Computed values

In experiments on unstrained ZrO2 (P42/nmc), the volume is 11.16 Å³/atom (diffraction). Calculations on tetragonal ZrO2 (uniaxial strain ε = +1% along [110]) with PET-OMat-S (machine-learned potential) yield an average volume per atom of 11.6 A^3/atom.
With rev-vdW-DF2, we obtain for ordered Sn0.5Ge0.5O (space group #129) (uniaxial strain ε = +2% along [110]) an average volume per atom of 16.3 A^3/atom.
Calculations on MoWSTe3 (space group #156) with rev-vdW-DF2 yield an average volume per atom of 23.3 A^3/atom.
Measurements on unstrained GaSe (P63/mmc) find a volume of 24.13 Å³/atom (diffraction). With r²SCAN, we obtain for GaSe (space group #140) (uniaxial strain ε = +1.2% along [110]) an average volume per atom of 23.9 A^3/atom.
Calculations on KBiTiO4 (space group P4/nmm) with MACE-MPA-0 (machine-learned potential) yield an average volume per atom of 14.5 A^3/atom.
Calculations on PbLi2NAs (space group #123) with MACE-MPA-0 (machine-learned potential) yield an average volume per atom of 16.3 A^3/atom.
With GFN1-xTB (tight binding), we obtain for CdAg7 (space group #65) (-2% (010) biaxial strain) an average volume per atom of 18.5 A^3/atom.
Experiment gives AgKO (I-4m2) a volume of 22.20 Å³/atom (diffraction). With PW91, we obtain for AgKO (space group #216) an average volume per atom of 19.1 A^3/atom.
When LiF (Fm-3m) is measured, the volume is 8.17 Å³/atom (diffraction). Calculations on LiF with BLYP yield an average volume per atom of 8.8 A^3/atom.
When unstrained BiSe (Fm-3m) is measured, the volume is 26.87 Å³/atom (diffraction). Calculations on nevskite (BiSe) (space group P-3m1) (-1.6% biaxial strain in the (0001) plane) with PBE+D3(BJ) yield an average volume per atom of 28.7 A^3/atom.
In the lab, InN (P63mc) shows a volume of 15.39 Å³/atom (diffraction). With PBE, we obtain for InN an average volume per atom of 16.0 A^3/atom.
With PBEsol, we obtain for Co9NbTa2 (space group #164) (uniaxial strain ε = -1.5% along [11-20]) an average volume per atom of 11.4 A^3/atom.
Measurements on unstrained Al (Fm-3m) find a volume of 16.60 Å³/atom (diffraction). With PBEsol, we obtain for hcp Al (space group #194) (-0.5% (0001) biaxial strain) an average volume per atom of 16.3 A^3/atom.
Calculations on Al2GaP2As (space group P3m1) with PBE yield an average volume per atom of 21.7 A^3/atom.
With PBEsol, we obtain for NbTl3S2Se2 (space group #42) (-1.2% (001) biaxial strain) an average volume per atom of 27.9 A^3/atom.
Calculations on Cr2Tl (space group I4/mmm) with PBE yield an average volume per atom of 15.3 A^3/atom.